Simulation summary

| compound | symmetry | system | experiment | functional | formation enthalpy [eV per atom] |
|---|---|---|---|---|---|
| ScFe₂Rh₅ | I4/mmm, tetragonal | - | - | GGA-PBE | -0.32 |
| NaLa₂NiO₆ | R-3, rhombohedral | - | - | r2SCAN+U | -2.38 |
| TlAlTi₂O₆ | Immm, orthorhombic | - | - | r2SCAN+rVV10 | -2.96 |
| HfBe6B6 | R-3m | - | - | r²SCAN | 0.26 |
| LaIr₂B₂ | Fddd, orthorhombic | - | - | r²SCAN | -0.85 |
| LiThIrSn | F-43m, cubic | - | - | r²SCAN | -0.30 |
| Bi₄Th₃O₈S₄ | I4/mmm, tetragonal | - | - | r2SCAN+rVV10 | -2.41 |
| BeGa₂SnAs₄ | I-4, tetragonal | - | - | r²SCAN | -0.35 |
| 1T-ZrSe₂ | - | - | - | r2SCAN+rVV10 | -1.57 |
| orthorhombic Ca₂Si | - | spin polarization neglected | Ca2Si (Pnma): formation enthalpy -168 kJ/mol (powder, 298 K, Knudsen effusion mass spectrometry and microbalance) | r2SCAN+rVV10 | -0.56 |
| RbPdAuS₂ | C2/m, monoclinic | - | - | r2SCAN+rVV10 | -0.72 |
| Heusler LuPd2In | Fm-3m | - | - | r²SCAN | -0.89 |
| SrAg2Br4 | C2/m | - | - | HSEsol | -1.24 |
| MoIrBe | Pnma, orthorhombic | - | - | r²SCAN | -0.35 |
| Yb₃Mg₃GaAl₂ | P-62m, hexagonal | - | - | r²SCAN | -0.31 |
| MnTaO₄ | P-1, triclinic | - | - | r2SCAN+U | -2.71 |